Calculated properties

When a (110)-oriented zincblende Si0.5Ge0.5 surface (H-terminated 15.9 Å slab) is calculated with HSE06@PBE, the calculated smallest direct gap is 1.556 eV.
When a (110)-oriented BN surface (space group F-43m, no. 216) (slab thickness = 3.8 Å) is calculated with r2SCAN+rVV10, the calculated smallest direct gap is 1.266 eV. In experiments on BN (hexagonal (layered), P63/mmc), the smallest direct gap is 6.42 eV (film, 300 K, photocurrent excitation spectroscopy).
We ran PBE+D3 on a (010)-oriented Li2GaAlO4 surface (space group C2/m, no. 12) (slab thickness = 7.1 Å) and found that its calculated smallest direct gap is 2.675 eV.
When a (110)-oriented zincblende GaN surface (slab thickness = 9.7 Å) is calculated with GGA-PBEsol, the calculated smallest direct gap is 1.511 eV. As measured, bulk GaN (zincblende, F-43m) has a band gap of 3.3 eV (direct).
We ran DFT-LDA on a (010)-oriented monoclinic HfO2 surface (space group P21/c, no. 14) (slab thickness = 5.2 Å) and found that its calculated smallest direct gap is 2.287 eV. Experimentally, bulk HfO2 (monoclinic, P21/c) has a smallest direct gap of 5.61 eV (powder, 300 K, diffuse reflectance).
When tetragonal LiBO2 is calculated with HSE06@PBE, the calculated smallest direct gap is 9.243 eV. Experiment gives LiBO2 (P21/c) an optical gap of 7.56 eV (vacuum-UV transmission cutoff).
When a (11-20)-oriented ordered Ga0.5Sc0.5N surface (space group R3m, no. 160) (slab thickness = 9.9 Å) is calculated with GGA-PBE, the calculated smallest direct gap is 1.773 eV.
When a (010)-oriented GeSi2N4 surface (space group P21/m, no. 11) (slab thickness = 7.4 Å) is calculated with HSE06@PBE, the calculated smallest direct gap is 2.248 eV.
When a (11-20)-oriented ordered Mg0.5Cd0.5Te surface (space group R3m, no. 160) (slab thickness = 13.9 Å) is calculated with GGA-PBE, the calculated smallest direct gap is 1.676 eV.
When ordered GeS0.5Se0.5 (space group P21/m, no. 11) is calculated with HSE, the calculated smallest direct gap is 1.634 eV. Measurements on GeS0.5Se0.5 (alloy, Pnma) find a smallest direct gap of 1.38 eV (polarised absorption and photoreflectance).
When CdI2-type SnSe2 is calculated with PBE+D3(BJ), the calculated smallest direct gap is 0.836 eV. In experiments on it, the smallest direct gap is 1.97 eV (CdI2 type, single crystal, 77 K, allowed direct transitions, optical absorption edge).
When Sr2InPO6 (space group Fm-3m) is calculated with HSE06@PBE, the calculated smallest direct gap is 3.287 eV.